Calculated properties

compound & symmetry & system & functional & remark & result & lab value \\
\hline
BrF5 (bromine(V) fluoride) & #36 & - & GLLB-SC & doubtful & directional harmonic mean hole mass ⟨1/mh*⟩⁻¹ 2.579 m₀ & - \\
ScAu3O6 & #2 & - & PBEsol & - & electron effective mass m* 1.71 m₀ & - \\
Ni4Au3In3 & #10 & - & r2SCAN & - & E_form -0.08 eV per atom & - \\
SnSi5Ge6 & #156 & - & PET-OMat-S (machine-learned potential) & - & bulk modulus 65 GPa & - \\
AgCu2AsSO3 & Cm & - & r2SCAN & - & ρ 5.719 g cm⁻³; average nearest-neighbor distance 1.952 Å; cell length a 7.283 Å; cell parameter along the b axis 7.507 Å; length of lattice vector c 5.258 Å; angle β between the conventional lattice vectors a and c 128.0 degrees & - \\
CsRbLa2O4 & P-6m2 & -1% uniaxial strain along [1-100] & PBEsol & - & directional harmonic mean hole mass ⟨1/mh*⟩⁻¹ 1.520 m₀; median energy of optical excitations 8.287 eV; total energy per atom referenced to zero strain 0.862 meV per atom; uniaxial normal stress (compression negative) -1.279 GPa & - \\
Co4CuAl5 & #166 & +2% equibiaxial strain in (0001) & r2SCAN & - & lattice strain perpendicular to the (0001) planes -0.861 % & - \\
LaBi2O4Cl & #123 & - & vdW-DF-C09 & - & electron effective mass m* 0.27 m₀ & - \\
Ni3AgSn2Sb & #8 & -1.5% equibiaxial strain in (100) & r2SCAN & - & atomic volume 17.1 Å³ per atom & - \\
HfAuB4 & P6/mmm & - & MACE-MPA-0 (machine-learned potential) & - & lowest zone-centre optic mode frequency (negative when imaginary) -103.8 cm^-1 & - \\
Ag4Tl4S6TeSe & #1 & - & r2SCAN & - & atomic volume 27.1 Å³ per atom & - \\
Ca2In & #139 & - & MACE-MPA-0 (machine-learned potential) & - & atomic volume 33.1 Å³ per atom & Ca2In (Pnma): volume 32.53 Å³/atom (diffraction) \\
ZnV2Se4 & #12 & +1% equibiaxial strain in (001) & LDA & - & mean density of states in a window of roughly ±0.2 eV centred on EF 0.530 states/eV per atom & - \\
TaCo2Al3 & #123 & - & PET-OMat-S (machine-learned potential) & - & atomic volume 13.3 Å³ per atom & - \\
Cd5Hg2Se7 & #160 & - & Stillinger-Weber (force field) & - & atomic volume 27.8 Å³ per atom & - \\
Ca2V2Ni11Pd & #139 & pressurized to 2 GPa & PBEsol & - & mean density of states in a window of roughly ±0.4 eV centred on EF 0.885 states/eV per atom & - \\
WRuNi2 & I4/mmm & - & HSE06 & - & mean density of states in a window of roughly ±0.2 eV centred on EF 0.709 states/eV per atom; Fermi-surface average of vF 3.577 10⁵ m/s & - \\
Ag2HfSeO6 & #225 & lattice parameters set to Ag2HfTeO6 values & mBJ & - & computed Eg (direct) 1.449 eV & - \\
MgRh2CoC & P4/mmm & - & SevenNet-l3i5 (machine-learned potential) & - & bulk modulus 210 GPa & - \\
Ba2Sr4N3H3 & #12 & +1.5% equibiaxial strain in (010) & r²SCAN+rVV10 & - & atomic volume 20.8 Å³ per atom & - \\
CO2 (carbon dioxide) & #136 & pressurized to 1.5 GPa & rev-vdW-DF2 & - & computed Eg (direct) 7.026 eV & - \\
Li6UO6 (hexalithium uranate) & #166 & +1% equibiaxial strain in (0001) & PET-MAD-S 1.6 (machine-learned potential) & - & total energy per atom referenced to zero strain 1.308 meV per atom; mean in-plane normal stress in the tension-positive convention 1.797 GPa & - \\
In2Al2PAs3 & Cmm2 & -1.5% biaxial strain in the (001) plane & LDA & - & computed Eg (direct) 0.754 eV & - \\
Zr3C & #182 & - & r2SCAN & - & atomic volume 19.1 Å³ per atom & - \\
4Hb-TaS2 & P63/mmc & +3% uniaxial strain along [1-100] & HSE12 & - & computed band gap 0.00 eV & - \\
TiNi3Ge2 & #194 & under uniaxial strain of -0.8% in the [0001] direction & SevenNet-0 (machine-learned potential) & - & atomic volume 12.9 Å³ per atom & - \\
Ba2TiNbO6 & #123 & under +1.12% shear between [100] and [001] & r2SCAN & - & mean density of states in a window of roughly ±0.2 eV centred on EF 0.213 states/eV per atom; total energy per atom referenced to zero strain 0.558 meV per atom; shearing stress 1.193 GPa & - \\
A15 Cr3Rh & - & +0.5% equibiaxial strain in (001) & r²SCAN-L & - & atomic volume 12.2 Å³ per atom & - \\
PtCoCu6 & #123 & +2.4% equibiaxial strain in (001) & r2SCAN & - & net magnetic moment μ 0.21 Bohr magnetons per atom & - \\
Y3CoTe & #11 & - & MACE-MPA-0 (machine-learned potential) & - & lowest zone-centre optic mode frequency (negative when imaginary) 57.07 cm^-1 & - \\
Zn7CuO8 & P4/mmm & - & PBEsol & - & atomic volume 9.6 Å³ per atom & - \\
Ti2Hf2O7 & #12 & - & r2SCAN & - & net magnetic moment μ 0.18 Bohr magnetons per atom & - \\